Q: What does SCAN+rVV10 give for CaSe2 in C2/m?
A: The formation energy per atom is -1.36 eV per atom.

Task: estimate the TASK result for Ge4S2SeTe in Cm.
Answer: theoretical lowest direct bandgap 0.822 eV

Q: What does PBEsol give for Ga2AlSbAs2 in Cm?
A: The direction-averaged hole mass m_h (harmonic mean) is 0.097 m₀, the polycrystalline shear modulus in the Voigt-Reuss-Hill approximation is 37.24 GPa, the aggregate Young's modulus Y (VRH) is 93.39 GPa, the Poisson's ratio ν_H in the Hill approximation is 0.254 and the H_V (empirical estimate) is 5.623 GPa.

Experiment gives CdP4 (P21/c) a band gap of 0.91 eV.
Task: estimate the r2SCAN+D4 result for CdP4 in P21/c.
Answer: theoretical band-gap energy 0.55 eV

Q: What does BEEF-vdW give for Ag2In in R3m?
A: The theoretical band-gap energy is 0.00 eV.

Q: What does r2SCAN give for Ge2SeTe in Pmm2?
A: The volumetric mass density is 5.676 g/cm³, the avg. NN distance r_NN is 2.687 Å, the unit-cell edge length a is 4.019 Å, the unit-cell parameter b is 5.843 Å, the c-axis lattice parameter is 4.383 Å and the ⟨d_NN⟩ (Ge site, 6-fold coordination) is 2.975 Å.

As measured, unstrained BaSi2 (orthorhombic, BaSi2 type, Pnma) has a band gap of 1.3 eV (300 K, indirect; one of two listed values).
Q: What does evGW0@r2SCAN give for cubic barium disilicide (+1.5% uniaxial strain along [001], other dimensions held) (remark: doubtful)?
A: The theoretical band-gap energy is 0.30 eV.

Q: What does HSE12s give for Ca2Ag2Al in Immm?
A: The lowest optical phonon frequency at Γ (imaginary shown as negative) is 83.66 cm⁻¹.

Task: estimate the PBEsol result for LaBrClI in Pm (+3.38% shear strain between [100] and [010]).
Answer: E(ε) − E(0) 2.406 meV atom⁻¹ and shear stress 0.742 GPa

Q: What does r2SCAN+rVV10 give for Ag2CdSiO4 in I-42m (on the lattice of Ag2ZnSiO4)?
A: The theoretical lowest direct bandgap is 0.987 eV.

Task: estimate the PET-MAD-S 1.6 (machine-learned potential) result for Ga3AlNSb2As in Pm.
Answer: bulk elastic modulus 69 GPa

Q: What does r2SCAN give for CdZn2S3 in I-4m2 (+2.25% biaxial strain in the (001) plane)?
A: The atomic volume is 21.7 Å3/atom.

Experiment gives LaScO3 (Pnma) a refractive index of 2.11 (film, ellipsometry at 400 nm).
Task: estimate the SOGGA result for lanthanum scandate in P-6m2.
Answer: lowest optical phonon frequency at Γ (imaginary shown as negative) 112.7 cm⁻¹, one-third of the trace of the high-frequency dielectric tensor 4.029 and mean long-wavelength refractive index 2.007

Q: What does r2SCAN+D3(BJ) give for Sn3Se4Te2 in P3m1?
A: The electronic density of states near the Fermi level (within about 0.2 eV) is 0.160 states/eV per atom.

Task: estimate the WC result for CsRbK2O4 in C2 (remark: doubtful: it includes the strain energy of another functional's geometry).
Answer: mixing energy relative to CsKO2 and RbKO2 in the C2/c structure -0.945 meV atom⁻¹

Task: estimate the r2SCAN+D3(BJ) result for K2Na2Cu4TeSe3 in Cm.
Answer: atomic volume 22.2 Å3/atom

Q: What does MACE-MPA-0 (machine-learned potential) give for Ti2PtNiSi2 in Pmn21?
A: The atomic volume is 14.2 Å3/atom.

Q: What does PBEsol give for Pt2PdSi in Fmmm?
A: The formation energy per atom is -0.57 eV per atom.

Task: estimate the optB88-vdW result for BaHfAu2Ga2 in Amm2.
Answer: theoretical band-gap energy 0.00 eV

Q: What does r2SCAN+D3(BJ) give for ScSb3SeTe5 in R3m (remark: without LO-TO splitting)?
A: The highest phonon wavenumber at q = 0 (without LO–TO splitting) is 237 cm⁻¹.

Task: estimate the SevenNet-0 (machine-learned potential) result for Na3Ag2AuF6 in C2/m (-1.6% biaxial strain in the (001) plane).
Answer: atomic volume 16.0 Å3/atom

Q: What does r2SCAN give for Co4CuAgAl2 in Cmmm (+1.5% biaxial strain in the (001) plane)?
A: The net magnetic moment μ is 0.78 μ_B/atom.

Task: estimate the HSE06 result for MnP-type tungsten phosphide in Pnma (-1% biaxial strain in the (010) plane).
Answer: lowest optical phonon frequency at Γ (imaginary shown as negative) 132.0 cm⁻¹

Q: What does QSGW give for ZrSnO4 in Cmmm (at 2 GPa)?
A: The theoretical band-gap energy is 5.24 eV.

Q: What does TASK give for AgInAt4 in I-4 (+1.6% biaxial strain in the (001) plane, other dimensions held)?
A: The theoretical lowest direct bandgap is 2.441 eV.

Task: estimate the r2SCAN result for AlGaNP in P1 (+1.5% uniaxial strain along [100]).
Answer: lowest optical phonon frequency at Γ (imaginary shown as negative) 111.6 cm⁻¹

Task: estimate the r2SCAN+SOC result for Na2InScSeS3 in Pm.
Answer: direction-averaged hole mass m_h (harmonic mean) 0.559 m₀

Task: estimate the PBEsol result for Cs2RbBr3 in P-3m1 (remark: without LO-TO splitting).
Answer: highest phonon wavenumber at q = 0 (without LO–TO splitting) 101 cm⁻¹

Q: What does r2SCAN give for Sn2Ge3Si3 in R3m?
A: The formation energy per atom is 0.11 eV per atom.

Task: estimate the PBEsol+DMFT result for HfV2Ga4 in I4/mmm.
Answer: largest local d moment surviving at long times in the paramagnet 0.218 μB, maximum equal-time d-shell moment 1.896 μB and quasiparticle mass renormalisation 1.243

Task: estimate the PBEsol result for AlBNP in P3m1 (-0.75% biaxial strain in the (0001) plane).
Answer: atomic volume 11.3 Å3/atom

Task: estimate the r2SCAN result for Zr3Nb2MoN6 in P3m1.
Answer: unit-cell edge length a 3.053 Å, c-axis lattice parameter 16.65 Å, volumetric mass density 7.901 g/cm³ and avg. NN distance r_NN 2.218 Å